{"compound": "Au2SnIn", "space_group": "Fm-3m", "method": "DFT (PBEsol)", "formation energy [eV per atom]": -0.1}
{"compound": "PbCdSTe", "space_group": "R3m", "method": "PET-MAD-S 1.6 (machine-learned potential)", "formation energy [eV per atom]": -0.5}
{"compound": "PbCs2BrI3", "space_group": "No. 71", "method": "r2SCAN+SOC", "formation energy [eV per atom]": -1.5}
{"compound": "H2InCl5", "space_group": "No. 1", "method": "r2SCAN+D3(BJ)-ATM", "hole mass (harmonic mean over directions) [m_e]": 1.975}
{"compound": "Na2CdSnBr6 (sodium cadmium tin bromide)", "space_group": "No. 146", "method": "DFT (PBEsol)", "lattice constant a [Å]": 7.310, "lattice constant c [Å]": 19.59, "density [g/cm³]": 4.158, "mean distance to the nearest neighbour [Å]": 2.814}
{"compound": "BaSrAlGe (barium strontium aluminum germanide)", "space_group": "No. 38", "method": "DFT (PBEsol)", "formation energy [eV per atom]": -0.4}
{"compound": "BaPtZn2Si (barium platinum zinc silicide)", "space_group": "No. 107", "method": "HSE06 hybrid DFT", "calculated band gap [eV]": 0.0}
{"compound": "SrLaYF8 (strontium lanthanum yttrium fluoride)", "space_group": "No. 5", "method": "DFT (PBEsol)", "remark": "doubtful: two programs disagree under PBEsol", "electron effective mass [electron masses]": 4.12}
{"compound": "In6P3AsSb2", "space_group": "No. 156", "system": "-0.5% uniaxial strain along [1-100]", "method": "SG4", "volume [Å³ per atom]": 29}
{"compound": "BaLaCd2Zn2", "space_group": "P-3m1", "method": "PET-OMAD-S (machine-learned potential)", "formation energy [eV per atom]": -0.3}
{"compound": "Ta4WRu3 intermetallic", "space_group": "No. 139", "method": "SCAN", "volume [Å³ per atom]": 16}
{"compound": "Hg3SSe2", "space_group": "No. 156", "system": "-1.6% uniaxial strain along [11-20]", "method": "r2SCAN meta-GGA", "lowest optical phonon at the zone centre (negative if imaginary) [cm⁻¹]": 15.20}
{"compound": "Nb4N5 (niobium nitride)", "space_group": "No. 87", "system": "+1.5% uniaxial strain along [100]", "method": "BLYP", "density of states within about 0.2 eV of the Fermi level [states/eV per atom]": 0.239}
{"compound": "ZrTiVS6 (zirconium titanium vanadium sulfide)", "space_group": "No. 156", "method": "r2SCAN+D3(BJ)", "magnetic moment [μB per atom]": 0.1}
{"compound": "barium zincate", "space_group": "No. 166", "system": "at 2 GPa", "method": "DFT (PBEsol)", "remark": "without LO-TO splitting", "highest zone-center phonon [cm⁻¹]": 762}
{"compound": "Hf4AlPb intermetallic", "space_group": "No. 97", "method": "DFT (PBEsol)", "formation energy [eV per atom]": -0.2}
{"compound": "LaNi3Cu2 intermetallic", "space_group": "No. 191", "method": "HSE06 hybrid DFT", "volume [Å³ per atom]": 15}
{"compound": "rutile tin dioxide", "system": "+0.75% biaxial strain in the (100) plane", "method": "WC", "calculated smallest direct gap [eV]": 0.912, "experiment": "unstrained SnO2 (P42/mnm): band gap 3.6 eV (300 K, optical)"}
{"compound": "Pb8S3SeTe4", "space_group": "No. 166", "method": "r2SCAN meta-GGA", "volume [Å³ per atom]": 31}
{"compound": "BaAuBSe3", "space_group": "C2/m", "system": "at 6 GPa", "method": "r2SCAN+D3(BJ)-ATM", "volume [Å³ per atom]": 22}
{"compound": "Pb3W2N6", "space_group": "I4/mmm", "method": "r2SCAN meta-GGA", "remark": "without LO-TO splitting", "highest zone-center phonon [cm⁻¹]": 858}
{"compound": "CdTiTa", "space_group": "P4/nmm", "method": "r2SCAN meta-GGA", "resistivity times mean free path, ρλ (along c) [10⁻¹⁶ Ω m²]": 68.11}
{"compound": "Ti3S3Se2Te", "space_group": "R3", "system": "at 1 GPa", "method": "r2SCAN+D3(BJ)", "volume [Å³ per atom]": 21}
{"compound": "CaTiN2", "space_group": "P4/nmm", "method": "r2SCAN meta-GGA", "density [g/cm³]": 3.582, "mean distance to the nearest neighbour [Å]": 2.011, "lattice constant a [Å]": 3.779, "lattice constant c [Å]": 7.528, "mean distance from the Ti site to its 5 nearest neighbours [Å]": 1.978}
{"compound": "MgTaCo2 intermetallic", "space_group": "No. 123", "method": "DFT (PBEsol)", "elastic constant C12 [GPa]": 144.7, "elastic constant C13 [GPa]": 83.79, "elastic constant C33 [GPa]": 147.6, "elastic constant C44 [GPa]": 74.09, "largest spin moment on one atom [μB]": 0.364, "Poisson's ratio (Hill average)": 0.282}
{"compound": "Ag4SiGeSe5S", "space_group": "Cm", "method": "SevenNet-l3i5 (machine-learned potential)", "formation energy [eV per atom]": -0.2}
{"compound": "CsSiS3", "space_group": "No. 2", "system": "-1.5% uniaxial strain along [100]", "method": "DFT (PBEsol)", "energy relative to the unstrained cell [meV/atom]": 1.484, "uniaxial stress, positive in tension [GPa]": -1.155}
{"compound": "Cd2Sc3InO8", "space_group": "R-3m", "method": "MACE-MPA-0+D3(BJ) (machine-learned potential)", "bulk modulus [GPa]": 140}
{"compound": "Al2Cu2Te2SeS", "space_group": "No. 1", "method": "HSE06 hybrid DFT", "formation energy [eV per atom]": -0.7}
{"compound": "LuInV2O8", "space_group": "I-4m2", "method": "DFT (PBEsol)", "remark": "doubtful: the cell and its end members may not have kept one structure", "energy of mixing from LuVO4 and InVO4 in the I41/amd structure [meV/atom]": 5.663}
{"compound": "Sn4Ge3Si3", "space_group": "No. 160", "method": "rev-vdW-DF2", "formation energy [eV per atom]": 0.2}
{"compound": "MgScIrPb intermetallic", "space_group": "No. 216", "system": "on the lattice of MgScIrSn", "method": "MS0", "calculated smallest direct gap [eV]": 0.592}